DFT results

We ran LDA on Pt2Si (space group P63/mmc) (at 20 GPa) and found that its DOS within ~0.2 eV of EF is 0.435 states/eV per atom. In the lab, RbAlF4 (P4/mbm) shows a volume of 13.75 Å³/atom (diffraction). We ran r²SCAN on RbAlF4 (space group P4/mbm) and found that its volume per atom is 13.6 Å³ per atom. We ran rev-vdW-DF2 on ScHfFe4 (space group F-43m) and found that its total magnetic moment per atom is 0.94 Bohr magnetons per atom. Measurements on AgSbS2 (C2/c) find a = 12.859, c = 13.227 Å (295 K, powder XRD, on the paper's own axes) and a density of 5.29 g/cm³ (miargyrite, X-ray density from unit cell). We ran r²SCAN on monoclinic AgSbS2 (space group C2/c) and found that its lattice constant a is 12.78 Å, its cell parameter along the b axis is 4.616 Å, its cell parameter along the c axis is 13.26 Å, its mass density is 5.043 g/cm³, its nearest-neighbor distance averaged over all atoms is 2.455 Å and its conventional unit cell angle β is 98.59 °. We ran GGA-PBEsol on ordered Ga0.5Al0.5N (space group Cm) and found that its calculated Eg^dir is 2.749 eV. We ran GGA-PBE on Ge7C (space group P3m1) ((0001) biaxial strain, ε∥ = +1.6%, ε⊥ = 0) (remark: doubtful: the k-mesh, or the interpolation on it, may be too coarse) and found that its DOS within ~0.2 eV of EF is 0.090 states/eV per atom. When Pb2ScTaS6 (space group Pmna) is calculated with HSEsol, the calculated band-gap energy is 0.49 eV. When CaRuO3 (Pnma) is measured, the volume is 11.29 Å³/atom (diffraction). When CaRuO3 (space group I4/mcm) is calculated with SevenNet-l3i5 (machine-learned potential), the volume per atom is 11.8 Å³ per atom.